First-principles data

Compound & Space group & experiment & Theory & Result \\
\hline
GdZnSi & P-6m2 & - & r2SCAN & bulk modulus 89 GPa \\
tetragonal Cu$_{3}$SnS$_{4}$ & - & - & PBE & enthalpy of formation -0.3 eV per atom \\
RbAs$_{4}$O$_{6}$F & P1 & - & rev-vdW-DF2 & enthalpy of formation -1.5 eV per atom \\
Tb$_{2}$Mg$_{3}$Ru & P4/mmm & - & r2SCAN & mean atomic volume 24 Å³/atom \\
LaCu$_{4}$Fe$_{3}$O$_{12}$ & Im$\bar{3}$ & - & r2SCAN+U & density 6.35 g cm⁻³; formation energy ΔE$_{cp}$ relative to the most competing phases 135 meV per atom \\
chlorine cyanide (CNCl) & Pmmn & - & PBE+D3 & density 1.64 g cm⁻³ \\
stannite CuZn$_{2}$GaSe$_{4}$ & I$\bar{4}$2m & - & DD-r2SCANH with spin-orbit coupling & computed E$_{g}$ 1.9 eV \\
Li5Fe3O8 & P1 & - & r2SCAN+U & computed E$_{g}$ (direct) 0.63 eV \\
TiSiAs & I4/mmm & - & r2SCAN+rVV10 & mean atomic volume 16 Å³/atom \\
Tl$_{2}$Cd$_{3}$Se$_{4}$ & Pmc2$_{1}$ & - & r2SCAN+rVV10 & enthalpy of formation -0.6 eV per atom \\
MnSeO3 & R-3 & - & PBE0 & E$_{g}$^PBE0 4.91 eV \\
FeH2F5 & C2/c & - & r2SCAN & mean atomic volume 12 Å³/atom \\
BaMgMnBi$_{2}$ & Pnma & - & r2SCAN & enthalpy of formation -0.6 eV per atom \\
HgZn$_{2}$Cl$_{6}$ & C2/m & - & r2SCAN+rVV10 & mean atomic volume 23 Å³/atom \\
EuZnAsF & P4/nmm & - & r2SCAN & enthalpy of formation -2.1 eV per atom \\
manganese hexafluorozirconate (MnZrF$_{6}$) & P6$_{3}$/mmc & - & r2SCAN+U & enthalpy of formation -3.6 eV per atom \\
barium telluride (BaTe) & Pm$\bar{3}$m & - & HSEsol & net magnetic moment μ 0.0 μ_B/atom \\
LiAl$_{2}$B$_{2}$ & R$\bar{3}$m & - & PBE & mean atomic volume 12 Å³/atom \\
ZnGeAs2 & P-4m2 & ZnGeAs2 (I-42d): band gap = 1.15 eV & HSE06 & computed E$_{g}$ 0.1 eV \\
CsGdS2 & P63/mmc & volume = 29.35 Å³/atom (293 K, diffraction) & PBE & mean atomic volume 30 Å³/atom \\
AgVP$_{2}$S$_{6}$ & P2/c & - & r2SCAN+rVV10 & density 3.35 g cm⁻³; formation energy ΔE$_{cp}$ relative to the most competing phases -18 meV per atom; E$_{coh}$ per atom 3.90 eV per atom \\
beta-iron sesquioxide & - & Fe2O3 (corundum, R-3c): smallest direct gap = 2.58 eV (photoelectrochemical spectral response) & r2SCAN+U & computed E$_{g}$ (direct) 2.12 eV \\
KNa$_{2}$P & P6$_{3}$/mmc & - & HSE06 & computed E$_{g}$ (direct) 0.82 eV \\
Pd3Bi & I-4 & - & r2SCAN & enthalpy of formation -0.2 eV per atom \\